Calculated properties

Ti2AlC MAX phase [P63/mmc] / r²SCAN / bulk elastic modulus 147 GPa; vs expt.: bulk modulus = 144 GPa (polycrystal, ultrasonic speeds of sound)
LaCo3SiB [P6/mmm, No. 191] / r²SCAN / bulk elastic modulus 174 GPa
NbNi12Sb3 [Pmm2, No. 25] / r²SCAN / bulk elastic modulus 197 GPa
CLYC (Cs2LiYCl6) / r2SCAN+rVV10 / bulk elastic modulus 26 GPa
cubic perovskite MgSnO3 / r²SCAN / bulk elastic modulus 177 GPa
Ni7Pd3 [C2/m] / r²SCAN / bulk elastic modulus 198 GPa
Lu3Os4Si13 [Pm-3n] / r²SCAN / bulk elastic modulus 154 GPa
TiV3O9 [Cc] / r2SCAN+U / bulk elastic modulus 41 GPa